With HSE, we obtain for Cs2PbF6 (P-3m1) (at 1.5 GPa) an average volume per atom of 19.4 Å³ per atom.
With MS-B86bl, we obtain for AgInGeTe4 (I-4) an average volume per atom of 35.3 Å³ per atom.
With DFT-LDA, we obtain for H1 I1 K2 S1 (#11) an average volume per atom of 28.0 Å³ per atom.
Calculations on Al1 B2 N3 (#8) with rev-vdW-DF2 yield an average volume per atom of 8.7 Å³ per atom.
With r²SCAN, we obtain for Cd1 Mn1 S2 (#25) (remark: not the ground state) an average volume per atom of 23.7 Å³ per atom.
With BEEF-vdW, we obtain for S1 Te2 Ti1 (#11) an average volume per atom of 25.7 Å³ per atom.
With PBE0+SOC, we obtain for Cs2CaH2F2 (I4/mmm) an average volume per atom of 22.9 Å³ per atom.
Calculations on In2Ga2P3Sb (R3m) with r²SCAN yield an average volume per atom of 25.1 Å³ per atom.
With DFT-LDA, we obtain for Ag2 Ga1 In1 Se4 (#121) an average volume per atom of 25.0 Å³ per atom.
With r²SCAN, we obtain for C3 Hf2 N1 Ta2 (#47) an average volume per atom of 11.6 Å³ per atom.
With MEAM (force field), we obtain for Mn2FeNi (Pmm2) an average volume per atom of 11.9 Å³ per atom.
With AM05, we obtain for Ag1 Au1 Ba1 O4 Sr1 (#2) an average volume per atom of 16.6 Å³ per atom.
With PET-OMat-S (machine-learned potential), we obtain for K1 Mn1 Te2 (#119) an average volume per atom of 33.3 Å³ per atom.
Calculations on As1 Sc2 Te1 (#194) ((0001) in-plane biaxial strain of -2%) with DFT-LDA yield an average volume per atom of 21.0 Å³ per atom.
Calculations on Au3 Ca1 Ti2 (#123) with GGA-PBEsol yield an average volume per atom of 18.6 Å³ per atom.
With SCAN+rVV10, we obtain for Cd2 Mg2 S3 Se1 (#1) an average volume per atom of 23.7 Å³ per atom.
Calculations on alpha-quartz silica (under 4.5 GPa pressure) with vdW-DF2 yield an average volume per atom of 12.0 Å³ per atom. Experiment gives SiO2 (P3221) at ambient pressure a volume of 12.54 Å³/atom (diffraction).
Calculations on K1 Na2 O3 P1 S1 (#8) ((001) in-plane biaxial strain of -0.5%) with r²SCAN yield an average volume per atom of 16.3 Å³ per atom.
Calculations on 3R-zirconium dichloride with r2SCAN+D3(BJ) yield an average volume per atom of 21.4 Å³ per atom. Experimentally, it has a volume of 21.33 Å³/atom (diffraction).
Calculations on β-iron monoboride (#62) with r²SCAN yield an average volume per atom of 8.1 Å³ per atom. Experimentally, it has a volume of 8.23 Å³/atom (300 K, diffraction).
Calculations on L12 NbZn3 (Pm-3m) with mBEEF yield an average volume per atom of 14.6 Å³ per atom. Experimentally, it has a volume of 15.22 Å³/atom (diffraction).
With vdW-DF-cx, we obtain for Li1 Os1 Si1 V1 (#216) an average volume per atom of 12.6 Å³ per atom.
Calculations on Os1 Sb1 V1 (#216) with PET-OMat-S (machine-learned potential) yield an average volume per atom of 18.8 Å³ per atom.
With HSE, we obtain for Hg1 Rb2 Te1 (#225) an average volume per atom of 41.2 Å³ per atom.